Calculated properties

## SnTaHfTe6 (P3m1, no. 156), +3% uniaxial strain along [11-20]
rev-vdW-DF2 results
volume: 30.0 Å³/atom

## Nb5Ge (P-62m)
GGA-PBEsol results
volume: 17.3 Å³/atom

## KScNb2O6 (I-42m)
SevenNet-l3i5 (machine-learned potential) results
volume: 12.5 Å³/atom

## Sc2Nb2O7 (Fd-3m)
r2SCAN meta-GGA results
volume: 11.2 Å³/atom

## Cu2Pd8Fe (C2/m, no. 12), +1% biaxial strain in the (001) plane
r2SCAN meta-GGA results
volume: 14.3 Å³/atom

## D019 trititanium aluminide, -2.4% biaxial strain in the (10-10) plane
r²SCAN-L results
volume: 16.0 Å³/atom
expt.: unstrained Ti3Al (P63/mmc): volume = 16.72 Å³/atom (300 K, diffraction)

## K3Ag3SbAs (R3m), at 1.5 GPa
PET-OMat-S (machine-learned potential) results
volume: 28.7 Å³/atom

## C5H9NO3S (P1), at 1.5 GPa
HSE06+D3(BJ) results
volume: 8.5 Å³/atom
expt.: C5H9NO3S (P1) at ambient pressure: volume = 9.70 Å³/atom (298 K, diffraction)